First-principles data

According to HSE06, Sc2AlGaO6 (R3, No. 146) ((0001)-plane biaxial strain: +3.6%) has a theoretical minimum vertical band gap of 5.338 eV.
At the LDA level, Ti2N2S (Cmc21, No. 36) (at 2 GPa) shows a theoretical minimum vertical band gap of 1.698 eV.
At the B3LYP level, K2PtBr4 (P4/mmm, No. 123) ((001)-plane biaxial strain: +0.8%) shows a theoretical minimum vertical band gap of 3.171 eV.
According to PBE0@PBE, Sn2PbSeTe2 (P3m1, No. 156) has a theoretical minimum vertical band gap of 0.934 eV.
At the HSE06@PBE level, K2BaMgP2O8 (P-3m1) (-1% biaxial strain in the (0001) plane) shows a theoretical minimum vertical band gap of 7.577 eV.
At the HSE06@PBE level, InB2P3 (R3, No. 146) ((11-20)-plane biaxial strain: +2%) shows a theoretical minimum vertical band gap of 1.079 eV.
At the r²SCAN level, Sr2TiSnO6 (Fm-3m, No. 225) shows a theoretical minimum vertical band gap of 3.621 eV.
At the SCAN level, AlGaSb2 (P-4m2, No. 115) shows a theoretical minimum vertical band gap of 0.681 eV.
According to HSE06@PBE, HfZrO4 (P-4m2, No. 115) (ε_[001] = +1.6%, uniaxial) has a theoretical minimum vertical band gap of 6.437 eV.
At the PBEsol level, InAlP2 (P-4m2, No. 115) (under uniaxial strain of +1% in the [001] direction, other dimensions fixed) shows a theoretical minimum vertical band gap of 1.599 eV. In experiments on In0.5Al0.5P (zincblende random alloy, F-43m), the smallest direct gap is 2.6 eV (film, low-temperature optical absorption).
At the PBE level, Cu2TaNbS6 (Pmc21, No. 26) (under uniaxial strain of +1.6% in the [010] direction, other dimensions fixed) shows a theoretical minimum vertical band gap of 0.318 eV.
At the HSE06@PBE level, LiCdPO4 (I-4, No. 82) shows a theoretical minimum vertical band gap of 5.461 eV.
At the HSE06@PBE level, GeSi2O6 (C2) (+1.2% uniaxial strain along [001]) shows a theoretical minimum vertical band gap of 6.851 eV.
At the HSE06@PBE level, a 2D form of MgCdCl4 shows a theoretical minimum vertical band gap of 5.539 eV.
According to SCAN, Y2InGaSe6 (P-6m2, No. 187) (at 16 GPa) has a theoretical minimum vertical band gap of 0.277 eV.
At the LDA level, InBN2 (Pmmn) shows a theoretical minimum vertical band gap of 0.569 eV.
At the PBEsol level, InGa2P2As (P3m1, No. 156) (at 4 GPa) shows a theoretical minimum vertical band gap of 0.428 eV.
At the HSE06@PBE level, KMgHBr2 (Pmmm) shows a theoretical minimum vertical band gap of 5.547 eV.
According to HSE06@PBE, Y3In4AlN8 (C222, No. 21) (ε_[100] = +1.5%, uniaxial) has a theoretical minimum vertical band gap of 1.828 eV.
At the WC level, Pb3CdS4 (R-3m, No. 166) (with the lattice vectors of Pb3CdSe4) shows a theoretical minimum vertical band gap of 0.678 eV.
At the GFN1-xTB (tight binding) level, PbSi3CGe3 (Pmm2, No. 25) (remark: doubtful: the gap is so narrow that the bands may be crossed or inverted) shows a theoretical minimum vertical band gap of 0.275 eV.
According to r2SCAN+rVV10, WMo3Te8 (P-6m2, No. 187) has a theoretical minimum vertical band gap of 1.001 eV.
According to B3LYP, Sr2ZrTiO6 (P4mm, No. 99) has a theoretical minimum vertical band gap of 4.408 eV.
According to HSE03, a 2D form of HfZrTiS6 has a theoretical minimum vertical band gap of 1.866 eV.